Computed values

We ran SevenNet-0 (machine-learned potential) on ZnSiN2 (zinc silicon nitride) (R-3m, rhombohedral) and found that its atomic volume is 8.8 A^3/atom.

We ran MACE-MPA-0 (machine-learned potential) on Fe2CoNi2 (R-3m, rhombohedral) and found that its Hill shear modulus is 53.18 GPa, its Hill Young's modulus E_H is 144.1 GPa, its elastic stiffness constant C11 is 273.1 GPa, its elastic stiffness constant C12 is 119.0 GPa, its elastic stiffness constant C13 is 101.2 GPa and its elastic stiffness constant C33 is 304.2 GPa.

We ran DFT (PBE) on HoFe3B3 (P63/mmc, hexagonal) and found that its formation enthalpy is -0.07 eV/atom.

We ran DFT (PBEsol) on Na2ZnBr4 (Pnma, orthorhombic) ((001)-plane biaxial strain: +0.8%) and found that its longest center-to-vertex distance in the Na coordination polyhedron is 3.010 Å and its ε_zz (z normal to the (001) plane) is -0.592 %.

We ran SevenNet-l3i5 (machine-learned potential) on CrMoN2 (P-3m1) (P-3m1 order with 62% unlike pairs) (remark: doubtful: the cells may differ in a second way, such as a distortion that only some of them made, so their differences needn't come from the stated change) and found that its formation enthalpy is -0.47 eV/atom.

When SbVS4 (P3m1, trigonal) is calculated with DFT (LDA), the net spin moment is 0.17 Bohr magnetons per atom.

When Ba2ZrSnO6 (P4/mmm) is calculated with rigid-ion Morse (force field) (remark: without LO-TO splitting), the highest optical phonon frequency at Γ is 839 cm-1.

When KGeI3 (potassium germanium triiodide) (Pm-3m, cubic) is calculated with PET-OMat-S (machine-learned potential), the incompressibility is 21 GPa.

We ran DFT (PBEsol) on CoTiF6 (Fm-3m, cubic) (at the lattice parameters of CoZrF6) (remark: doubtful: the run may have ended in a false, metastable or unconverged electronic or spin state) and found that its N(E) within ~0.2 eV of E_F is 0.917 states/eV per atom.

When Ga3Al4As7 (R3m) (R3m order with 14% unlike pairs) is calculated with PBE+D3(BJ) (remark: doubtful: it includes the strain energy of another functional's geometry), the formation enthalpy is -0.36 eV/atom.

When NiCoO2 (R-3m) (on the lattice of PtCoO2) is calculated with DFT (PBEsol) (remark: doubtful), the net spin moment is 0.11 Bohr magnetons per atom.

When unstrained WN (P-6m2) is measured, the volume is 10.23 Å³/atom (diffraction). We ran DFT (PBE) on WN (P63mc) (-1.2% biaxial strain in the (0001) plane) and found that its atomic volume is 11.7 A^3/atom.